DFT results

crystal	symmetry	theory	volume [Å3/atom]	lab value
C9Mo5Ti2V2	P-6m2	r²SCAN	9.9	-
BiN3O	P4/nmm	r2SCANh	15.9	-
Cl6HgRe	C2	r2SCAN+rVV10	26.0	-
Cl4Fe2O	C2/m	r2SCAN+rVV10	20.5	-
Li4Rh2ZnPb	I-42d	r²SCAN	14.6	-
IrNaP2Pt	P3_121	PBE	18.6	-
Cd2Fe2O5	Ima2	r2SCAN+rVV10	11.9	-
MgNa3NbO5	C2/c	r²SCAN	11.3	-
CrO9Zr3	P-3	r2SCAN+rVV10	14.1	-
alpha-SeSn	-	PBE	27.9	SeSn (Fm-3m): volume 27.27 Å³/atom (diffraction)
OsSb3Sc5	P6_3/mcm	r²SCAN	21.8	-
Au2In3Sb	I-42d	r²SCAN	24.4	-